{"compound": "diamond (C)", "method": "DFT (LDA)", "volume per atom [Å³ per atom]": 5.5, "experiment": "volume = 5.67 Å³/atom (293 K, diffraction)"}